Simulation summary

compound; space group; system; method; result; expt.
Y2Te3; C2/m; -; HSE; volume 35.0 A^3/atom; -
MoS2: monolayer MoS2 with 3 O and 1 Si added, structure a3b150; -; -; our DFT code (PBEsol); energy change from the start 0.51 eV; -
Pt₂IrCa₃Sr₃; #189; pair: Ir Pt; a learned potential, in random cells that it relaxed and DFT didn't; MLIP ordering energy (MLIP-relaxed cells, no DFT relaxation) 16 meV atom⁻¹; -
BiHgK; #194; -; r2SCAN+rVV10; net magnetization 0.00 Bohr magnetons per atom; -
zinc-doped GaAs containing 40 mol% AlAs, with a dopant concentration of 10^19 cm⁻³, grown at 650 °C and anion share 0.3; -; -; VASP (PBEsol with hybrid band edges); "common logarithm of the number of holes per cubic centimeter 18.62; log10 of the compensating charge concentration in cm⁻³ 18.04; supersaturation (μ − μ_sat) 0.115 eV"; -
0.95 µm, 1×10¹⁵ cm⁻³ doped AlGaAs₂ layer; -; -; VASP (mBJ); "VBR 39.9 V; electron ionization threshold Eth 3.13 eV; electron vd at breakdown 0.521 10⁷ cm/s"; -
CdZrF6; R-3; -; r²SCAN; volume 17.3 A^3/atom; -
CaIrSi3; I4mm; (100) surface; r²SCAN; γ_surf 1.15 J/m^2; -
β-Rb₂C₂O₄; -; -; HSE; calculated direct gap Eg^dir 4.69 eV; -
cubic GaN, doped with 10^18.74 cm⁻³ Mg and 10^18.68 cm⁻³ O, grown at 1400 °C with anion share 1; -; -; VASP (PBEsol with hybrid band edges); acceptor ionization energy EA 0.127 eV; -
ReSbO₆; #148; -; a learned potential, which relaxed it where DFT didn't; "equilibrium volume predicted by a machine-learned interatomic potential 11.67 A^3/atom; formation energy E_f from a purely MLIP-based relaxation -1.412 eV/atom; ML-potential energy above competing phases at the potential's own optimised structure 91 meV atom⁻¹"; -
1 µm, 2×10¹⁵ cm⁻³ doped GaAs layer; -; -; diode avalanche simulation with ionisation coefficients from HSE06-matched PBE bands and PBE phonons; VBR 30.7 V; -
PtRaSi; #14; -; r²SCAN; "mass density 9.11 g/cm^3; energy above the convex hull of competing phases 62 meV atom⁻¹; cohesive energy 4.82 eV/atom; Fermi-level density of states 0.39 per eV per atom"; -
ThTeF₂; #59; gap: HSE06, wavelength: 500, thickness: 500; an independent-particle absorption spectrum (r2SCAN+D4, shifted to HSE06's gap); "calculated absorption onset relative to the band gap 0.15 eV; spread of the absorption onset energy E_onset between polarisations 0.07 eV; α(500 nm) 12.91 per μm; theoretical maximum solar cell efficiency for a film 500 nm thick 16.3 %; refractive index n (λ = 500 nm) 3.24; birefringence at 500 nm 0.766"; -
(azetidin-1-yl)(isopropylamino)(methyl)silane at 230 °C; -; -; B3LYP-D3(BJ) energies with OrbMol vibrations in transition-state theory and a hole-coating simulation; log₁₀ θ (slower surface) -9.20; -
SnLi₂S₃; #15; -; the Bethe-Salpeter equation (on r2SCAN's bands); "lowest singlet exciton binding energy from the Bethe–Salpeter equation 0.196 eV; splitting between the lowest singlet and the first non-dark singlet 194 meV; exciton singlet–triplet splitting 49.9 meV"; -
CmZnAsO; P4/nmm; -; r²SCAN; "Wulff shape elongation 1; flatness of the equilibrium crystal shape 1.25; weighted surface energy of the Wulff shape 0.73 J/m^2; formation energy at a particle size of 5 nm -1.808 eV/atom"; -
α-La₂S₃; -; -; r²SCAN; "mass density 4.91 g/cm^3; energy above the convex hull of competing phases -63 meV atom⁻¹; cohesive energy 5.86 eV/atom"; "density = 5 g/cm³ (orthorhombic); La2S3 (phase not stated): cohesive energy = 6.04 eV per atom (heats of formation)"
CdGa2O4; Pnma; neutral O vacancy, O-rich; r²SCAN; E_form 4.57 eV; -
WS2, doped with 10^20.62 cm⁻³ Nb, grown at 1100 °C with anion share 0.7; -; -; VASP (PBEsol with hybrid band edges); "common logarithm of the number of holes per cubic centimeter 20.62; acceptor ionization energy EA 0.186 eV; supersaturation (μ − μ_sat) 0.126 eV"; -
Ti₂SrBaO₆; #107; -; HSE; calculated band gap 3.33 eV; Ti2SrBaO6 (alloy, Pm-3m): band gap = 3.46 eV (film, optical absorption edge)
ZnGa2I4; P21; -; HSE; calculated band gap 2.80 eV; -
NbZr₁₁Cs₂Te₈; #65; -; r²SCAN; net magnetization 0.00 Bohr magnetons per atom; -
langasite-type TaGa₃Sr₃Si₂O₁₄; -; -; r²SCAN; volume 13.2 A^3/atom; volume = 13.15 Å³/atom (diffraction)